DFT results

formula  space group  case  functional  remark  result  measured
YSc2Al2N5  R3m  -3% biaxial strain in the (0001) plane  DFT (PBEsol)  -  strain energy Es 31.78 meV per atom; average in-plane stress (tensile positive) -16.52 GPa  -
tetragonal Co6FeMn  P4/mmm  +1.6% biaxial strain parallel to (110)  DFT (PBE)  doubtful  net magnetic moment μ 0.95 Bohr magnetons per atom  -
RuNiCo2  P4/mmm  -  DFT (PBEsol)  without LO-TO splitting  ω_max(Γ) 263 cm^-1  -
monoclinic Zn2CdMgTe4  Cm  -0.75% biaxial strain parallel to (001)  HSE06@PBE  -  computed electronic band gap 2.00 eV  -
tetragonal Sn4PbSe5  I4/mmm  -1.2% biaxial strain parallel to (001)  PET-MAD-S 1.6 (machine-learned potential)  -  atomic volume 27.3 Å3/atom  -
monoclinic ordered In0.25Ga0.75P  Cm  -  HSE06@PBE  -  computed electronic band gap 1.85 eV  -
InBN2  R3m  -  DFT-LDA  -  atomic volume 10.2 Å3/atom  -
cubic nickel  Fm-3m  -  DFT-LDA  -  electronic density of states near the Fermi level (within about 0.2 eV) 1.637 states/eV per atom; mean Fermi velocity ⟨vF⟩ 2.915 10⁵ m/s; spin polarization near the Fermi level -78.04 %; GH 113.9 GPa; E_Hill 298.3 GPa; C11 352.4 GPa  shear modulus = 76 GPa (typical value), Young's modulus = 207 GPa, C11 = 244 GPa (single crystal, 298 K)
orthorhombic cadmium carbonate  Pnma  -  HSE06@PBE  -  computed direct band gap 4.180 eV  -
cubic titanium nitride  Fm-3m  in the ZrN lattice  DFT (PBEsol)  -  Poisson's ratio (Hill) 0.129; polycrystalline P-wave velocity 6.836 km/s; S-wave velocity of the polycrystalline material 4.463 km/s; θD from elastic constants 639.5 K  unstrained TiN (B1, Fm-3m): Debye temperature = 636 K (calorimetric, computed per mole of metal atoms only, low-temperature specific heat); unstrained TiN (cubic, Fm-3m): Poisson's ratio = 0.19
tetragonal TeSO6  I4/mmm  at 7.5 gigapascals  r2SCAN meta-GGA  doubtful: the average over energy may be far from the value at the Fermi level itself, and can even change the other way  electronic density of states near the Fermi level (within about 0.4 eV) 0.230 states/eV per atom  -
rhombohedral HgPbS2  R-3m  at 8 gigapascals  DFT-LDA  -  unit cell dimension a 3.900 Å; c 18.50 Å; ρ 9.649 g/cm3; average nearest-neighbor distance ⟨dNN⟩ 2.694 Å; shortest Pb nearest-neighbour distance 2.805 Å; distance from lead to the furthest atom in its first coordination sphere 2.805 Å  -
CoPd  P-6m2  +1.5% uniaxial strain along [0001], other dimensions held  DFT (PBEsol)  -  electronic density of states near the Fermi level (within about 0.2 eV) 1.046 states/eV per atom; mean Fermi velocity ⟨vF⟩ 3.311 10⁵ m/s; spin polarization near the Fermi level -73.97 %; max. atomic spin moment ms 1.935 μB; strain energy Es 3.213 meV per atom; uniaxial normal stress (compression negative) 5.334 GPa  unstrained CoPd (alloy, Fm-3m): ordered moment = 2 μB (for Co, neutron diffuse scattering)
monoclinic Al2GaScN4  Cm  under uniaxial strain of -1.5% in the [010] direction  DFT (PBEsol)  -  unit cell dimension a 11.78 Å; b 3.172 Å; c 5.607 Å; ρ 4.046 g/cm3; average nearest-neighbor distance ⟨dNN⟩ 1.918 Å; shortest Sc nearest-neighbour distance 2.010 Å  -
tetragonal PbAl2GaMn2  P4mm  -  DFT (PBE)  -  ρ 7.180 g/cm3; average nearest-neighbor distance ⟨dNN⟩ 2.611 Å; unit cell dimension a 4.023 Å; c 6.297 Å; Pb-site bond length averaged over the 9 nearest neighbours 2.844 Å  -
Ru  Fm-3m  -  DFT (PBEsol)  -  compression modulus 343 GPa  Ru (P63/mmc): bulk modulus = 320.8 GPa (298 K, isothermal)
monoclinic nickel phosphorus trisulfide  C2/m  [100] axis strained by +3%, remaining dimensions unchanged  vdW-DF-cx  not the ground state; doubtful  strain energy Es 5.960 meV per atom; uniaxial normal stress (compression negative) 3.833 GPa  -
hexagonal ScGaIn2Te6  P-6m2  -  MACE-MPA-0 (machine-learned potential)  -  C11 42.71 GPa; C12 48.80 GPa; C13 21.31 GPa; C33 67.66 GPa; C44 4.24 GPa  -
cubic ordered Sc0.75In0.25N  Pm-3m  -0.8% biaxial strain parallel to (001)  CHGNet 0.3.0+D3(BJ) (machine-learned potential)  -  atomic volume 11.3 Å3/atom  -
cubic CuPdCs2F6  Fm-3m  -  DFT (PBE)  doubtful  average nearest-neighbor distance ⟨dNN⟩ 2.312 Å  -
hexagonal NbVC2  P-6m2  -  PET-OMat-S (machine-learned potential)  -  minimum optical phonon frequency ω_min at the Γ point (imaginary modes negative) 196.4 cm^-1  -
tetragonal Y2PCl3  P4/mmm  -3% biaxial strain parallel to (100)  PET-MAD-S 1.6 (machine-learned potential)  -  strain energy Es 27.96 meV per atom; average in-plane stress (tensile positive) -5.938 GPa  -
TaNbAsP  Imm2  +1.5% biaxial strain in the (001) plane  DFT (PBE)  doubtful: the average over energy may be far from the value at the Fermi level itself, and can even change the other way  electronic density of states near the Fermi level (within about 0.2 eV) 0.174 states/eV per atom  -
hexagonal CuNa2LiSe2  P-6m2  +0.5% biaxial strain parallel to (0001)  DFT (PBEsol)  -  strain energy Es 0.342 meV per atom; average in-plane stress (tensile positive) 0.595 GPa  -
trigonal Cu2NiCo2  P3m1  -  DFT (PBEsol)  -  atomic volume 10.7 Å3/atom  -
trigonal Fe2YLaO6  P-3m1  -  r2SCAN meta-GGA  not the ground state  max. atomic spin moment ms 3.637 μB  -
trigonal Mo3WSe4Te4  P3m1  -  r2SCAN meta-GGA  doubtful: it includes the strain energy of another functional's geometry  E_f -0.44 eV/atom  -
rhombohedral TiNaO2  R-3m  in the NaScO2 lattice  DFT (PBEsol)  -  computed electronic band gap 0.00 eV  -
trigonal lanthanum yttrium oxide  P3m1  ε_biax = +3% in the (0001) plane, all other strains zero  DFT (PBE)  -  strain energy Es 26.26 meV per atom; average in-plane stress (tensile positive) 8.598 GPa  -
Sr6SiN2S  P4/mmm  -  PET-MAD-S 1.6 (machine-learned potential)  -  minimum optical phonon frequency ω_min at the Γ point (imaginary modes negative) -64.28 cm^-1  -
orthorhombic CuPt3  Pmmm  -  MEAM (force field)  -  atomic volume 14.4 Å3/atom  -
CsCdBr3  P63/mmc  +0.5% uniaxial strain along [0001]  DFT (PBEsol)  without LO-TO splitting  ω_max(Γ) 182 cm^-1  -